At the BLYP level, LaNaOS (P4/nmm, No. 129) (remark: doubtful) shows a hole effective mass mh* harmonically averaged over directions of 0.858 m_0.
According to r2SCAN+D3(BJ), CuAu-ordered CuGaS₂ has a hole effective mass mh* harmonically averaged over directions of 0.446 m_0. As measured, CuGaS2 (I-42d) has a hole mass of 0.69 m_e (single crystal, Hall-effect analysis).
At the DFT (PBEsol) level, Hf₂N₂Se (Immm, No. 71) shows a hole effective mass mh* harmonically averaged over directions of 0.279 m_0, a Voigt–Reuss–Hill shear modulus of 63.26 GPa, a Young's modulus (Voigt–Reuss–Hill average) of 164.5 GPa, a structural energy difference relative to the P3̄m1 form of 52.22 meV/atom and a ν (Hill average) of 0.300.
At the DFT (r2SCAN) level, RbLiCaSe2 (I-4m2) shows a hole effective mass mh* harmonically averaged over directions of 1.628 m_0.
According to HLE16, the magnesium silver gallium sulfide Mg₂AgGaS₄ (I4̄2m, No. 121) has a hole effective mass mh* harmonically averaged over directions of 2.804 m_0.
According to DFT (PBEsol), TlHI₂ (I4/mcm, No. 140) has a hole effective mass mh* harmonically averaged over directions of 0.420 m_0, a Voigt–Reuss–Hill shear modulus of 6.83 GPa, a Young's modulus (Voigt–Reuss–Hill average) of 17.97 GPa, an elastic stiffness c11 of 29.25 GPa, an elastic stiffness c12 of 16.98 GPa and an elastic stiffness c13 of 11.86 GPa.
At the DFT (r2SCAN) level, Cd4MgZnSe5Te (Cm) shows a hole effective mass mh* harmonically averaged over directions of 0.357 m_0, a highest Gamma-point phonon wavenumber of the calculated cell of 292.8 cm⁻¹ and a mixing energy relative to Cd₄Zn₂Se₅Te and Cd₄Mg₂Se₅Te in the Cm structure of 9.997 meV/atom.
At the DFT (PBEsol) level, Ag2PbI4 (C2/m) (remark: doubtful) shows a hole effective mass mh* harmonically averaged over directions of 2.248 m_0.